First-principles data

1. Ru₃Pt(0001) surface in P3̄m1, trigonal, slab: large: learned potential, on a structure that it relaxed and DFT didn't ΔE_H* (MLFF energy and relaxation, not DFT-relaxed) -0.23 eV
2. Bi₄O₇(1̄12) surface in P1̄, triclinic: r2SCAN meta-GGA (remark: perhaps lowered by a distortion) surface energy γ 0.7 J/m^2
3. CdCoO₃(100) surface in Pnma, orthorhombic: r2SCAN meta-GGA surface energy γ 0.8 J/m^2
4. Zn₂Be₈PoTe₉ in Cm, monoclinic: r2SCAN+rVV10 bulk modulus B 58 GPa
5. strontium nitrate(102̄) surface in P2₁/c, monoclinic: r2SCAN+rVV10 surface energy γ 0.3 J/m^2
6. Ga₈C₃N₄ in R3̄m, rhombohedral: r2SCAN meta-GGA formation energy from the elements -0.1 eV atom⁻¹
7. Ni2TaSi in P63/mmc, (11-21) surface, no spin: DFT (PBEsol) surface energy γ 2.8 J/m^2
8. Sc₂GaTe(100) surface in P2₁/m, monoclinic: r2SCAN meta-GGA work function 3.2 eV
9. D022 NbNi₃: r2SCAN meta-GGA formation energy from the elements -0.3 eV atom⁻¹ [expt.: NbNi3 (Pmmn): formation enthalpy -0.3296 eV/atom (powder, calorimetry)]
10. Sc6Sb2N5 in P63/mmc, (0001) surface: r2SCAN+rVV10 work function 5.0 eV
11. Mn2Os3Si in Immm, (010) surface, slab: large: r2SCAN meta-GGA r2SCAN-calculated nitrogen adsorption energy ΔE_N -1.47 eV, r2SCAN-calculated oxygen adsorption energy ΔE_O -0.48 eV, r2SCAN adsorption energy of N relative to that of O -1.00 eV
12. LuWN₃ in C2/c, monoclinic: HSE06 hybrid DFT calculated band gap 3.2 eV